DFT results

[Stillinger-Weber (force field)] zinc-blende ZnSe in F-43m, at 1.5 GPa: atomic volume = 22.2 Å^3/atom [experiment: ZnSe (F-43m) at ambient pressure: volume = 22.76 Å³/atom (diffraction)]
[optB88-vdW] LiIrGa2 in Fm-3m: calculated band gap Eg = 0.00 eV [experiment: band gap = 0 eV (a metal, no gap)]